formula; symmetry; case; theory; remark; result; measured
chalcopyrite As₂BeSn (110) surface; -; -; DFT-r2SCAN; on (110), with the saddle 0.80 eV below the gas; energy barrier for dissociative chemisorption of H₂S(g) with the chosen functional 0.00 eV; -
ordered Ba₀.₇₅Sr₀.₂₅O; R3m, #160; -; r2SCAN0; -; "calculated lowest direct bandgap 4.44 eV; crystallographic density D_x 5.81 g/cm³"; -
La₃O₇Os; Cmcm, #63; -; DFT-r2SCAN; -; "G 66 GPa; tensile modulus 169 GPa"; -
BCa₃O₃Sb; P6₃/mmc, #194; start: r²SCAN; G0W0@r2SCAN; -; "smallest direct quasiparticle gap from G0W0 on top of r2SCAN 3.84 eV; energy of the minimum direct gap above E_g in r²SCAN-based G₀W₀ 0.20 eV"; -
F₆HfK₂ (021) surface; C2/c, #15; -; the study of adsorption in HSE06 (starting from r2SCAN+rVV10's structures); -; HSE06 adsorption energy of H 2.69 eV; -
Mo₄Si₃V (110) surface; I4/mcm, #140; -; RPBE; on (110), nearest to Mo; "dissociation barrier of adsorbed H₂ (RPBE) 0.17 eV; E_TS for H₂ dissociation in RPBE -0.13 eV"; -
Co₃RuSc₄; P4/mmm, #123; -; DFT-r2SCAN; -; ΔH_f -0.37 eV per atom; -
Ta₃Tc; P4/mmm, #123; -; DFT-r2SCAN; 54% if the elements aren't told apart; surface area fraction of the dominant form on the equilibrium crystal shape 39 %; -
Al₃Zr₅ (112) surface; I4/mcm, #140; -; DFT-r2SCAN; -; WF 3.85 eV; Al3Zr5 (phase not stated): work function = 3 eV (1550 K, approximate)
O₆Sn₃W; C2/c, #15; -; DFT-HSE06; -; "calculated lowest direct bandgap 2.66 eV; calculated SOC-corrected band gap 2.64 eV"; -
Bi₂Se₆Sr₃; R-3m, #166; -; HSE06+D3; -; "calculated lowest direct bandgap 1.15 eV; calculated SOC-corrected band gap 0.45 eV; crystallographic density D_x 6.15 g/cm³; energy above the convex hull of competing phases 37 meV/atom"; -
InY₂ (21-30) surface; P6₃/mmc, #194; -; DFT-r2SCAN; perhaps lowered by a distortion; surface energy γ 1.04 J m⁻²; -
hexagonal SrNiO3; P63/mmc; (10-10) surface; HSE06, as a correction to r2SCAN+U+rVV10; the crystal distorts in a learned potential; "ionisation energy calculated with HSE06 5.53 eV; hybrid-functional (HSE06) electron affinity at the most stable facet 2.50 eV"; -
AlGaO₃; Pna2₁, #33; -; DFT-HSE06; -; calculated energy band gap 5.52 eV; AlGaO3 (alloy, R-3c): band gap = 6.45 eV (film, XPS energy-loss onset)
2H-AlN; -; -; DFT-r2SCAN; -; ΔH_f -1.62 eV per atom; formation enthalpy = -318.6 kJ/mol (hexagonal)
O₁₁Sr₄V₄; Pm, #6; -; r2SCAN+U; -; ΔH_f -2.87 eV per atom; -